Simulation summary

- ZrGeSi2O8 (P3m1): revTPSS m<sub>e</sub>* 0.72 m_e
- ordered Ga<sub>0.5</sub>Al<sub>0.5</sub>As (No. 156), +1.2% biaxial strain parallel to (0001): GGA-PBEsol hole effective mass m<sub>h</sub>* harmonically averaged over directions 0.164 m_e
- Al<sub>2</sub>GaP<sub>2</sub>As (No. 44): r²SCAN E<sub>form</sub> -0.6 eV atom⁻¹
- trigonal tellurium, -0.8% biaxial strain parallel to (0001): r2SCAN+D3(BJ) (remark: without LO-TO splitting) top zone-centre optical mode 137 cm⁻¹ [experimental value: unstrained Te (crystalline tellurium (helical chains), P3121): highest zone-centre phonon = 144 cm⁻¹ (Raman spectroscopy)]
- Nb<sub>2</sub>WHfN<sub>4</sub> (No. 10): PET-OMat-S (machine-learned potential) VRH shear modulus G 82.67 GPa, aggregate Young's modulus Y (VRH) 226.4 GPa, Hill-averaged Poisson ratio 0.369, isotropic aggregate V<sub>P</sub> 5.917 km/s, transverse wave speed c<sub>T</sub> in a polycrystalline solid 2.695 km/s, Debye temperature Θ<sub>D</sub> from the average sound velocity 406.5 K
- BN (boron nitride) (No. 194): LDA (remark: without LO-TO splitting) top zone-centre optical mode 1419 cm⁻¹ [experimental value: highest zone-centre phonon = 1366 cm⁻¹ (hexagonal, AA' stacking, Raman spectroscopy)]
- ZrAl<sub>2</sub>MgO<sub>6</sub> (No. 155): rigid-ion Morse (force field) atomic volume 10 Å3/atom
- TiCa<sub>3</sub>CAs<sub>2</sub> (No. 187): r²SCAN net spin moment 0.0 μB/atom
- FeScLa<sub>2</sub>O<sub>6</sub> (No. 123): GGA-PBEsol ρ 6.568 g cm⁻³, mean NN distance 2.079 Å, a 3.933 Å, lattice constant c 7.757 Å, Fe-site bond length averaged over the 6 nearest neighbours 1.926 Å
- AlIn<sub>2</sub>As<sub>2</sub>Sb (No. 156): GGA-PBEsol (remark: without LO-TO splitting) top zone-centre optical mode 337 cm⁻¹
- MnNBr (No. 65), under an applied pressure of 6 GPa: HSE06 theoretical E<sub>gap</sub> 0.0 eV
- Zr<sub>5</sub>SiN<sub>8</sub> (No. 166): GGA-PBEsol atomic volume 13 Å3/atom